crystal  space group  system  measured  theory  result
FeNaO2  Pna2_1  -  -  B3LYP  calculated band gap 4.56 eV
rhombohedral Sb2Te3  -  based on the r²SCAN-rVV10 crystal structure  -  CAM-B3LYP  calculated least direct gap 2.26 eV
laurite (RuS2)  -  -  volume = 14.72 Å³/atom (diffraction)  rev-vdW-DF2  volume 14.9 Å³ per atom
B6Ba  Pm-3m  -  Young's modulus = 385.4 GPa (293 K)  optB86b-vdW  isotropic shear modulus 133 GPa; isotropic Young's modulus 307 GPa; isotropic Poisson's ratio 0.156; elastic constant C11 391 GPa; elastic constant C12 27.5 GPa; elastic constant C13 27.5 GPa
BaAl4Se7  Pc  -  volume = 25.32 Å³/atom (93 K, diffraction)  MS2  volume 26.7 Å³ per atom
CaB3O3(OH)5·4H2O  P21/c  -  -  revPBE+D3  isotropic shear modulus 17.3 GPa; isotropic Young's modulus 43.6 GPa; isotropic Poisson's ratio 0.258; elastic constant C11 59.8 GPa; elastic constant C12 16.9 GPa; elastic constant C13 17.7 GPa
zincblende BeSe  F-43m  -  smallest direct gap = 5.5 eV (zincblende, direct gap at zone centre)  OFR2  calculated least direct gap 4.49 eV
KSbSe2  P-1  -  volume = 30.48 Å³/atom (diffraction)  r2SCAN+rVV10  volume 30.2 Å³ per atom
CeNaP2Se6  P2_1/c  -  -  HSE06+D3  net magnetic moment 0.10 μB per atom
thio-LISICON GeLi4S4  -  -  volume = 18.59 Å³/atom (diffraction)  PBE  volume 19.0 Å³ per atom
Zn2SiO4  R-3  -  a = 13.96, c = 9.35 Å (S1_3 type)  AM05  lattice constant a 13.991 Å; lattice constant c 9.302 Å
ClO3Rb  R3m  -  formation enthalpy = -392.4 kJ/mol (298 K)  rev-vdW-DF2  formation energy -0.84 eV per atom